| Crystal | Space group | Case | measured | Theory | Result |
|---|---|---|---|---|---|
| CdZn3S3Se | Cm | - | - | N12 | mean electron mass 0.17 electron masses |
| Al8C2S7O | #8 | - | - | HSE06 | calculated band gap 3.1 eV |
| Sc6WO12 | #148 | -1% [1-100] uniaxial strain | unstrained Sc6WO12 (R-3): volume = 11.66 Å³/atom (diffraction) | PBEsol | volume 11 Å³ per atom |
| Al5NAs2Sb2 | #8 | - | - | r2SCAN | reflectance at 589 nm 28.65 %; refractive index at 589 nm 3.282; extinction coefficient at 589 nm 0.252; refractive index at 193 nm 1.397; extinction coefficient at 193 nm 2.473 |
| YCoMn | #51 | - | - | OFR2 | density of states within about 0.2 eV of the Fermi level 1.108 states/eV per atom |
| O | P42/mnm | at 2 GPa | - | HSE06+D3 | calculated band gap 3.4 eV |
| MgCdZnTe3 | #186 | - | - | GLLB-SC | hole mass (harmonic mean over directions) 0.330 m_e |
| BaMn2Pb2 | #139 | - | - | PBEsol+SOC | net moment 0.0 μB per atom |